Computed values

Formula, Space group, System, Theory, Result, observed
As5SbSe2Te7, "P3m1, trigonal", -, DFT-PBEsol, unit cell dimension a 4.015 Å; c 28.62 Å, -
TaMoN2, "P-3m1, trigonal", -, DFT-PBEsol, unit cell dimension a 2.867 Å; c 5.739 Å, -
edgarbaileyite (Hg6Si2O7), -, "Bi_Si, sublattice concentration 1/4", DFT-PBEsol, unit cell dimension a 11.93 Å; unit-cell edge length b 7.792 Å; c 6.185 Å; mean distance between the dopant and its 4 nearest neighbours 2.097 Å; volume change per atom 6.029 %, -
Ta2O5, Cmmm, "F substituting for O (site 1 of 3), 1 in 20", DFT-PBE, unit cell dimension a 3.861 Å; unit-cell edge length b 13.13 Å; c 3.911 Å; mean distance between the dopant and its 2 nearest neighbours 2.042 Å; volume change per atom 0.408 %, -
NbWAl6, P4/mmm, "Zn substituting for Al (next to 8 Al and 4 W), 2.08% Zn", DFT (r2SCAN), unit cell dimension a 3.817 Å; c 8.400 Å; mean distance between the dopant and its 12 nearest neighbours 2.787 Å; volume change per atom -0.104 %, -
macedonite (PTO), -, "Nb_Ti, doped at 1 in 8, biaxially strained by +2% in the (001) plane", DFT-PBEsol, unit cell dimension a 3.952 Å; c 4.041 Å; mean distance between the dopant and its 6 nearest neighbours 2.007 Å; volume change per atom 0.219 %, -
Ti3W3C5, "Cm, monoclinic", -, DFT-PBEsol, unit cell dimension a 5.256 Å; unit-cell edge length b 9.089 Å; c 5.282 Å, -
W3Ge2Si4, "C2/m, monoclinic", -, DFT (LDA), unit cell dimension a 7.903 Å; unit-cell edge length b 4.563 Å; c 7.905 Å; calculated density 10.88 g/cm3; mean nearest-neighbour distance 2.594 Å; cell angle beta (conventional cell) 120.0 °, -
silver indium telluride chalcopyrite, -, -, DFT-PBEsol, unit cell dimension a 6.431 Å; c 12.77 Å; calculated density 6.010 g/cm3; mean nearest-neighbour distance 2.762 Å; mean In–neighbor distance (4 nearest neighbors) 2.812 Å, "a = 6.42, c = 12.59 Å (chalcopyrite, 298 K), density 6.12 g/cm³ (chalcopyrite, X-ray)"
Fe3Co2, -, "(0001) thin film, thickness ≈ 8 Å, indexed as {111} in the underlying cubic cell", DFT-PBE, unit cell dimension a 4.023 Å; mean nearest-neighbour distance 2.366 Å; vertical distance between the top and bottom atoms 7.011 Å, -
double perovskite Ba2CaIrO6, -, "K_Ba, sublattice concentration 1/6", DFT (LDA), unit cell dimension a 8.242 Å; mean distance between the dopant and its 12 nearest neighbours 2.950 Å; volume change per atom -0.449 %, -
RuNiSi2, "Pmn2_1, orthorhombic", "Al_Si (site 2 of 2), 6.25% Al doping", DFT (r2SCAN), unit cell dimension a 3.029 Å; unit-cell edge length b 5.457 Å; c 6.201 Å; mean distance between the dopant and its 8 nearest neighbours 2.503 Å; volume change per atom 0.460 %, -
disilver trioxide (Ag2O3), "Fdd2, orthorhombic", -, DFT-PBEsol, unit cell dimension a 10.44 Å; unit-cell edge length b 12.82 Å; c 3.684 Å, "a = 10.49, b = 12.869, c = 3.664 Å (diffraction, on the paper's own axes)"
K2CaC2O6, "R-3m, rhombohedral", -, DFT (r2SCAN), unit cell dimension a 5.396 Å; c 17.97 Å, "a = 5.38, c = 18.12 Å (X-ray diffraction)"
Sr2SbF, "P4/mmm, tetragonal", -, DFT-PBEsol, unit cell dimension a 5.117 Å; c 4.358 Å, -
MoCo3, Pm-3m, -, DFT-PBEsol, unit cell dimension a 3.548 Å; calculated density 10.14 g/cm3; mean nearest-neighbour distance 2.509 Å; smallest interatomic separation 2.509 Å, -
ordered Al0.5Ga0.5P, "P-4m2, tetragonal", "C_P, sublattice concentration 1/16", DFT-PBE, unit cell dimension a 3.852 Å; c 5.445 Å; mean distance between the dopant and its 4 nearest neighbours 2.021 Å; volume change per atom -3.201 %, -
La6In2CO, "P4/mmm, tetragonal", "Ba_La (next to 2 C), 16.7% Ba doping", DFT-PBE, unit cell dimension a 5.250 Å; c 10.40 Å; mean distance between the dopant and its 2 nearest neighbours 2.682 Å; volume change per atom 3.534 %, -
alpha-hafnium nitride chloride, -, -, PBE+D3(BJ), unit cell dimension a 3.476 Å; unit-cell edge length b 4.120 Å; c 8.020 Å, -
ordered Sb2Se0.5Te2.5, -, isolated sheet, DFT-PBE, unit cell dimension a 4.268 Å; unit-cell edge length b 7.386 Å; vertical distance between the top and bottom atoms 7.410 Å, -
TaNbWSe4S2, -, isolated sheet, DFT-PBEsol, unit cell dimension a 3.329 Å; unit-cell edge length b 17.30 Å; vertical distance between the top and bottom atoms 3.489 Å, -
nickeline (NiAs), P63/mmc, -, DFT (r2SCAN), unit cell dimension a 3.603 Å; c 5.008 Å, "a = 3.619, c = 5.049 Å (NiAs type)"
ordered Sc0.5Ga0.5N, "Cm, monoclinic", with +1% equibiaxial strain applied parallel to (11-20), DFT-PBE, unit cell dimension a 5.932 Å; unit-cell edge length b 3.363 Å; c 5.366 Å, -
ordered NiGe0.25Si0.75, "R3, rhombohedral", "Fe_Ni (next to 1 Ge, 6 Ni and 6 Si), sublattice concentration 1/16", DFT-PBE, unit cell dimension a 6.423 Å; c 7.982 Å; mean distance between the dopant and its 13 nearest neighbours 2.605 Å; volume change per atom -0.760 %, -